Simulation summary

zirconium tantalum boride (ZrTaB₂) (space group No. 166) | PET-MAD-S 1.6 (machine-learned potential) | cell volume per atom 13 Å3/atom
Sn₄S₅Se₃ (space group No. 1), Cl-on-S substitution (site 5 of 5), 1 in 10 | optB86b-vdW | calculated widest band gap in the vicinity of the Fermi level 0.578 eV | calculated energy gap between occupied and unoccupied states 0.000 eV [experiment: undoped SnS1.25Se0.75 (alloy, P-3m1): optical gap 1.71 eV (300 K, piezoreflectance)]
In₃AlGa₂P₃As₃ (space group No. 157) | DFT (PBE) (remark: doubtful: the gap is so narrow that the bands may be crossed or inverted) | calculated band gap 0.1 eV
Na₂Cd₃Se₃S (space group No. 160) | DFT (PBEsol) | conduction-band effective mass 0.12 m_e